Simulation summary

orthorhombic ordered Na2MgSe0.5S1.5 in Amm2, orthorhombic; DFT (r2SCAN); volume: 25.4 Å³/atom
BaSrZr2O6 in Cmmm; DFT (PBE); volume: 14.7 Å³/atom
tetragonal Ba2RuPbO6 in P4/mmm, tetragonal; DFT (PBEsol); volume: 14.5 Å³/atom
orthorhombic PtNiSi2 in Pmc21, orthorhombic; DFT (r2SCAN); volume: 13.5 Å³/atom
Ni2Si in P-62m, at 5 GPa; DFT (r2SCAN); volume: 10.5 Å³/atom; vs observed: Ni2Si (P63/mmc) at ambient pressure: volume = 10.51 Å³/atom (diffraction)
SrV2O4 in Cmc21; PBE+U; volume: 15.5 Å³/atom
monoclinic InGa2P3 in Cm, monoclinic; PET-MAD-S 1.6+D3(BJ) (machine-learned potential); volume: 21.7 Å³/atom
monoclinic ordered Sn0.5Ge0.5S2 in P2/m, monoclinic; PBE+D3(BJ); volume: 20.9 Å³/atom
rhombohedral ordered Cd0.5Zn0.5O in R3m, rhombohedral, +1% biaxial strain parallel to (0001); DFT (PBEsol); volume: 13.9 Å³/atom
8H-ZnS; SevenNet-0+D3(BJ) (machine-learned potential); volume: 19.5 Å³/atom; vs observed: volume = 19.71 Å³/atom (8-layer polytype, diffraction)
L10 NiZn in P4/mmm, +1% biaxial strain in the (001) plane; DFT (PBEsol); volume: 11.3 Å³/atom; vs observed: unstrained NiZn (P4/mmm): volume = 12.19 Å³/atom (diffraction)
CdHgBe3Se5 in Imm2, -2.4% uniaxial strain along [100]; DFT (PBE); volume: 21.5 Å³/atom
hexagonal LiBaP in P-62m, hexagonal; r²SCAN+SOC; volume: 26.0 Å³/atom
WTiS3Se in Cm; PBE+D3(BJ); volume: 18.1 Å³/atom
CuGaTe2 in R-3m; DFT (PBE); volume: 23.0 Å³/atom
rhombohedral Ni3CuAl4 in R-3m, rhombohedral, +1% biaxial strain parallel to (0001); EAM (force field); volume: 13.7 Å³/atom
tetragonal In2GaP2As in I-4m2, tetragonal; DFT (LDA); volume: 23.9 Å³/atom
tetragonal Fe2CoNi in P4/mmm, tetragonal, -1.5% biaxial strain parallel to (001); PET-OMat-S (machine-learned potential); volume: 11.3 Å³/atom
Cr3SnO8 in C2/m, at 9 GPa; DFT (PBEsol); volume: 9.7 Å³/atom
tetragonal Fe2Co3 in I4/mmm, tetragonal; DFT (PBE); volume: 11.4 Å³/atom
tetragonal ZnGeO2 in P4/nmm, tetragonal; DFT (LDA); volume: 14.1 Å³/atom
monoclinic ordered Sc0.5In1.5BN3 in Cm, monoclinic; PET-OMat-S (machine-learned potential); volume: 12.1 Å³/atom
rhombohedral Hf2ZrGeSe8 in R3m, rhombohedral; DFT (PBEsol); volume: 21.5 Å³/atom
wurtzite InP; DFT (LDA); volume: 24.9 Å³/atom; vs observed: InP (F-43m): volume = 25.27 Å³/atom (diffraction)